Crystal & Symmetry & Method & Remark & Result & observed \\
\hline
Th3P4-type La$_3$Se$_4$ & - & revTPSS & - & unit-cell parameter a 9.038 Å & a = 9.06 Å (diffraction) \\
galenobismutite (PbBi$_2$S$_4$) & - & revPBE, Reuss's bound, as under hydrostatic pressure & it relaxed far from the starting structure & bulk elastic modulus 19 GPa & bulk modulus = 43.9 GPa (galenobismutite, single crystal, single-crystal X-ray diffraction) \\
NiCO3 & R-3c & BEEF-vdW & - & Ni spin moment 1.58 Bohr magnetons & ordered moment = 1.9 μB (for Ni, at 4.5 K, by neutron diffraction, on a powder) \\
BaAg$_2$SnS$_4$ & I222 & HSE & - & theoretical VBM–CBM gap 1.4 eV & band gap = 1.88 eV (orthorhombic, single crystal) \\